Calculated properties

[r²SCAN] CsLi2BiBr6 in R-3, Ge substituting for Bi, 1 in 4: ΔE_sub = 1.63 eV
[HSE06] (010)-oriented LaScC surface in Pmmn, t_film = 9.2 Å: N(E) within ~0.2 eV of EF = 0.546 states/eV per atom
[HSE06] tetragonal In₂S₃, substitutional selenium impurity at the sulfur site (site 1 of 3), 1 of 24 replaced (remark: doubtful: it includes the strain energy of another functional's geometry): ΔE_sub = 0.22 eV
[r2SCAN+rVV10] (101̄0)-oriented Co₅Ni surface in P6̄2m, t_film = 7.4 Å: N(E) within ~0.2 eV of EF = 0.828 states/eV per atom, maximum site-projected spin moment = 2.112 Bohr magnetons
[r2SCAN+D3(BJ)-ATM] Pt₃Ag₃Te₈ in R3̄m: N(E) within ~0.4 eV of EF = 0.496 states/eV per atom
[AM05] CsTiSeS₂ in P1̄: directionally averaged hole effective mass (harmonic mean) = 1.298 m_e
[r2SCAN+D3(BJ)] NbMoS4 in Cm, sheet, 1 layer: calculated band gap Eg = 0.00 eV
[r²SCAN] (010)-oriented BaSrCdAs₂ surface in Cmc2₁, t_film = 8.7 Å: specific surface energy = 0.68 J/m²
[HSE06] Zr6NO in P-31c, neutral O vacancy, 32-atom cell, from the pure elements (remark: doubtful: it includes the strain energy of another functional's geometry): E_form = 6.00 eV
[GGA-PBEsol] U2BiN2 in I4/mmm, (101) surface, 3.7 Å film: WF = 2.64 eV
[r²SCAN] PdAgSn₄ in P4/mmm, substitutional germanium impurity at the tin site, 1 of 16 replaced: N(E) within ~0.4 eV of EF = 0.443 states/eV per atom
[GGA-PBEsol] NaTbS2 in R-3m: lattice parameter a = 3.953 Å, c-axis lattice parameter = 19.71 Å; vs experimental value: a = 3.989, c = 19.87 Å (α-NaFeO2 type, X-ray diffraction)
[r²SCAN] (0001)-oriented YBiO₃ surface in R3̄, t_film = 4.9 Å: calculated smallest direct gap = 2.083 eV; vs experimental value: YBiO3 (defective fluorite-type cubic, Fm-3m): smallest direct gap = 3.6 eV (film, spectroscopic ellipsometry and optical transmission)
[r²SCAN] (112̄0)-oriented PdNi surface in P3m1, t_film = 5.3 Å: N(E) within ~0.2 eV of EF = 0.740 states/eV per atom, spin polarisation of the electronic states near the Fermi level = -56.00 %, maximum site-projected spin moment = 1.155 Bohr magnetons
[r2SCAN+rVV10] In₅AlP₂As₄ in P3m1, neutral vacancy on the phosphorus sublattice (next to 4 In), 48-atom supercell (remark: doubtful: the moment doesn't fit the electron count, so bands are partly filled on this k-mesh): net spin magnetisation per cell = 0.556 Bohr magnetons, maximum site-projected spin moment = 0.040 Bohr magnetons
[HSE06] EuAu2Ge2 in I4/mmm, (100) surface, 8.8 Å film: WF = 4.25 eV
[r²SCAN] (110)-oriented Hf₃Cu surface in P4/mmm, t_film = 8.8 Å: specific surface energy = 1.91 J/m²
[rVV10] TiS₂I₂ in P1̄, sheet, 1L: cleavage energy = 0.30 J/m²
[LDA] GaAl3As3Sb in P3m1, (11-20) surface, 6.1 Å film: ionization energy = 5.29 eV
[HSE06] TiAl3-type TaPd₃: N(E) within ~0.4 eV of EF = 0.266 states/eV per atom
[GGA-PBEsol] CrHfCN in Cm: maximum site-projected spin moment = 1.852 Bohr magnetons
[GGA-PBEsol] (112̄0)-oriented SrRh₂O₆ surface in P3̄1m, t_film = 5.2 Å: specific surface energy = 1.02 J/m²
[HSE06] (101̄0)-oriented α-UO₃ surface in P3̄m1, t_film = 19.5 Å (remark: doubtful): calculated band gap Eg = 3.03 eV; vs experimental value: UO3 (P-3m1): band gap = 2.26 eV (film, UV-vis spectroscopy)
[r²SCAN] SrCa₄O₅ in C2/m: calculated smallest direct gap = 4.357 eV
[HSE06] (112̄0)-oriented Mg₂CdZnO₄ surface in P3m1, t_film = 8.3 Å: calculated band gap Eg = 2.90 eV
[rev-vdW-DF2] HfSe₅ in Cmcm: average volume per atom = 25.9 Å³ per atom
[GGA-PBEsol] (112̄0)-oriented SrCuBi surface in R3m, t_film = 4.6 Å: specific surface energy = 0.57 J/m²
[HSE06] Ca3Ag2Ge4 in C2/m, (010) surface, 8.7 Å film: N(E) within ~0.2 eV of EF = 0.383 states/eV per atom
[GGA-PBEsol] Sc₆Sn₂O in Fm3̄m: bulk modulus B = 88 GPa
[MS1] MnRhCoGe in F4̄3m: N(E) within ~0.4 eV of EF = 0.311 states/eV per atom, spin polarisation of the electronic states near the Fermi level = 76.12 %, maximum site-projected spin moment = 3.489 Bohr magnetons
[GGA-PBEsol] ZrNbCN in P4mm, substitutional hafnium impurity at the niobium site (next to 1 C and 5 N), dopant: Hf, 25%: N(E) within ~0.4 eV of EF = 0.327 states/eV per atom
[HSE12s] ZrMoCN in P3, substitutional niobium impurity at the zirconium site (3-fold site), 1 of 9 replaced: N(E) within ~0.4 eV of EF = 0.335 states/eV per atom